Simulation summary

crystal & space group & case & theory & remark & result & measured \\
\hline
SiGe & Pmma & - & rSCAN & - & atomic volume 21.4 Å3/atom & - \\
Pd$_2$GeSi & Pmn2$_1$ & - & DFT-PBEsol & - & a-axis lattice constant 3.434 angstrom; length of lattice vector b 5.730 angstrom; c-axis lattice parameter 6.171 angstrom; mass density 8.576 g/cm3; mean nearest-neighbour distance 2.466 angstrom; smallest first-neighbour distance of silicon 2.425 angstrom & - \\
ZrW2TaSi8 & C222 & - & WC & - & density of states within about 0.4 eV of the Fermi energy 0.311 states/eV per atom & - \\
AgBiO$_2$ & R$\bar{3}$m & +1.5% isotropic strain within the (0001) plane & DFT-PBE & - & CBM effective mass 0.46 m0 & - \\
SnGeTe$_2$ & C2/m & +1.5% biaxial strain in (100), no Poisson relaxation & DFT-PBE & doubtful: the gap is so narrow that the bands may be inverted & CBM effective mass 0.12 m0 & - \\
MoRu & P$\bar{6}$m2 & - & PET-MAD-S 1.6 (machine-learned potential) & - & relative energy E$_{rel}$ (reference: Amm2 structure) -98.97 meV/atom & - \\
19H-SiC & P3m1 & +1.5% biaxial strain in the (11-20) plane & DFT-r2SCAN & - & atomic volume 10.6 Å3/atom & unstrained SiC (P3m1): volume = 10.34 Å³/atom (diffraction) \\
Fe$_8$PtNi$_3$ & P$\bar{3}$m1 & ε = +1.5% along [0001], all other strain components zero & DFT-PBEsol & - & net spin moment 1.92 μ_B/atom & - \\
Cu2InAlO4 & P-3m1 & - & DFT (LDA) & - & theoretical band-gap energy 0.71 eV & - \\
cubic perovskite CaHfO3 & Pm-3m & - & DFT-PBEsol & - & atomic volume 13.4 Å3/atom & - \\
Ga$_5$As$_4$Sb & Imm2 & - & DFT-PBEsol & - & atomic volume 23.8 Å3/atom & - \\
Nd$_2$FeO$_4$ & I4/mmm & - & DFT-r2SCAN & - & net spin moment 1.45 μ_B/atom & - \\
Ti$_2$TaNbSi$_8$ & Cm & - & DFT-PBEsol & - & density of states within about 0.4 eV of the Fermi energy 0.403 states/eV per atom & - \\
RuW7 & Im-3m & -0.8% uniaxial strain along [111] & DFT-PBEsol & - & density of states within about 0.2 eV of the Fermi energy 0.688 states/eV per atom; strain energy 1.210 meV/atom; uniaxial tensile stress (negative in compression) -3.262 GPa & - \\
ZrGa$_8$ & I4/mmm & - & DFT (LDA) & doubtful: it includes the strain energy of another functional's geometry & formation energy from the elements -0.08 eV atom⁻¹ & - \\
MgAg & Pm$\bar{3}$m & - & DFT-r2SCAN & - & atomic volume 17.9 Å3/atom & volume = 18.00 Å³/atom (diffraction) \\
SnSiGe$_2$ & I$\bar{4}$2d & under uniaxial strain of +2% in the [001] direction & DFT-PBE & - & atomic volume 25.8 Å3/atom & - \\
Ru$_3$C & Cmcm & 6 GPa & DFT-PBE & - & a-axis lattice constant 2.743 angstrom; length of lattice vector b 8.937 angstrom; c-axis lattice parameter 7.542 angstrom; mass density 11.33 g/cm3; mean nearest-neighbour distance 2.090 angstrom; average nearest-neighbor distance at the 2-coordinate Ru site 2.093 angstrom & - \\
CdBe$_4$S$_5$ & R3m & - & DFT-r2SCAN & - & atomic volume 16.4 Å3/atom & - \\
BiSbS2 & P3m1 & +1.2% biaxial strain in the (0001) plane & PBE+D3(BJ) & - & strain energy 1.998 meV/atom; average in-plane normal stress (+ tensile, − compressive) 1.073 GPa & - \\
V3CdN & Pm-3m & - & DFT-r2SCAN & - & theoretical band-gap energy 0.00 eV & - \\
Ir4AlGa3 & Im-3m & - & LAK & - & theoretical band-gap energy 0.00 eV & - \\
LiMoS$_2$ & R$\bar{3}$m & - & PET-OMAD-S (machine-learned potential) & without LO-TO splitting & top zone-centre optical mode 355 cm⁻¹ & - \\
Sn$_3$Ge$_4$Se$_4$Te$_3$ & R3m & - & DFT-PBEsol & doubtful: the gap is so narrow that the bands may be inverted & harmonic mean of the directional hole effective masses 0.164 m0 & - \\